Within HSE06+D3(BJ), neutral Li at an interstitial site in TiP₂S₆ in R3 (36-atom supercell) is found to have a calculated maximum gap around the Fermi energy of 1.379 eV, a calculated electronic gap between occupied and empty levels of 0.204 eV, a total magnetization of the cell of 1 μ_B and a maximum local spin moment of 0.290 μ_B.
Within vdW-DF, Ge substituting for In (next to 4 As) in In2Ga5P2As5 in P1 (1 in 4) is found to have a calculated maximum gap around the Fermi energy of 0.326 eV and a calculated electronic gap between occupied and empty levels of 0.000 eV.
Within HSE06, ilmenite cadmium metastannate is found to have a calculated maximum gap around the Fermi energy of 2.841 eV and a calculated electronic gap between occupied and empty levels of 2.841 eV. Measurements on it find a band gap of 3.07 eV (ilmenite).
Within r2SCAN, Tl incorporated on the Al sublattice in chalcopyrite copper aluminum diselenide (1 out of 10) is found to have a calculated maximum gap around the Fermi energy of 0.842 eV and a calculated electronic gap between occupied and empty levels of 0.842 eV. Measurements on undoped CuAlSe2 (chalcopyrite, I-42d) find a band gap of 2.67 eV (298 K).
Cs3RbHg2Sn2 in Pm was studied in HSEsol, where its calculated maximum gap around the Fermi energy equals 0.689 eV and its calculated electronic gap between occupied and empty levels equals 0.689 eV.
Ge incorporated on the Ag sublattice (site 1 of 2) in Ag₃AsS₄ (silver thioarsenate) in Pmn2₁ (1 out of 12) was studied in WC, where its calculated maximum gap around the Fermi energy equals 0.542 eV and its calculated electronic gap between occupied and empty levels equals 0.000 eV.
Within r2SCAN+D3(BJ), Br incorporated on the O sublattice (site 5 of 5) in β-vanadium pentoxide (1 out of 20) is found to have a calculated maximum gap around the Fermi energy of 0.963 eV and a calculated electronic gap between occupied and empty levels of 0.000 eV. Experimentally, undoped V2O5 (orthorhombic layered (Pmmn)) has an optical gap of 2.3 eV (single crystal, 300 K, transmission EELS).
Within HSE06, In incorporated on the Si sublattice in BaSiSe₃ in C2/m (1 out of 8) is found to have a calculated maximum gap around the Fermi energy of 2.937 eV and a calculated electronic gap between occupied and empty levels of 0.000 eV.